Crystal & Symmetry & Case & Functional & Result & measured \\
\hline
tin telluride & R-3m, no. 166 & two-dimensional (2D) nanosheet, thickness 1 layer & HSEsol & calculated lowest direct bandgap 1.146 eV & SnTe (ferroelectric distorted rock salt, 1 unit cell thick, Fm-3m): band gap = 1.5 eV (few layers, film, 0.63 nm, (001) face, 4.7 K, scanning tunneling spectroscopy) \\
Ga3Al2AsSb4 & Imm2, no. 44 & - & DFT (PBEsol) & heat of formation -0.14 eV atom⁻¹ & - \\
wurtzite magnesium selenide & - & - & r2SCAN meta-GGA & a-axis lattice constant 4.222 Å; c 6.813 Å; ρ 3.261 g cm⁻³; average nearest-neighbor distance ⟨dNN⟩ 2.574 Å; minimum atomic pair distance r_min 2.574 Å & a = 4.145, c = 6.723 Å (hexagonal); MgSe (rock salt, Fm-3m): density = 4.2 g/cm³ \\
SnSi5C6 & P3m1 & neutral C vacancy (site 1 of 6), 48-atom cell, from the pure elements & DFT (PBEsol) & E_form 2.92 eV & - \\